First-principles data

chlorine (Cl) (space group P21/c, monoclinic), under 4.5 GPa pressure / BEEF-vdW (remark: without LO-TO splitting) / highest zone-center phonon 458 cm⁻¹; vs expt.: Cl (Cmce) at ambient pressure: highest zone-centre phonon 539 cm⁻¹ (Raman spectroscopy)
barium metaniobate (BaNb2O6) (space group C2/m, monoclinic), -2.4% uniaxial strain parallel to [001] / HSE06 (remark: without LO-TO splitting) / highest zone-center phonon 881 cm⁻¹
PbSb2Te4 (space group R-3m, rhombohedral) / r²SCAN+rVV10 (remark: without LO-TO splitting) / highest zone-center phonon 167 cm⁻¹
BeZn2STe2 (space group P63mc, hexagonal) / PBEsol (remark: without LO-TO splitting) / highest zone-center phonon 579 cm⁻¹
LaHf2Zn (space group P4/mmm, tetragonal) / PBEsol (remark: without LO-TO splitting) / highest zone-center phonon 164 cm⁻¹
SnPbSi6 (space group P-42m, tetragonal) / PET-OMAD-S (machine-learned potential) (remark: without LO-TO splitting) / highest zone-center phonon 446 cm⁻¹
Y6NbS12 (space group R-3, rhombohedral) / r2SCAN (remark: without LO-TO splitting) / highest zone-center phonon 396 cm⁻¹
γ-tellurium dioxide / r2SCAN (remark: without LO-TO splitting) / highest zone-center phonon 812 cm⁻¹; vs expt.: TeO2 (alpha-TeO2 tetragonal, P41212): highest zone-centre phonon 784 cm⁻¹ (single crystal, polarized Raman)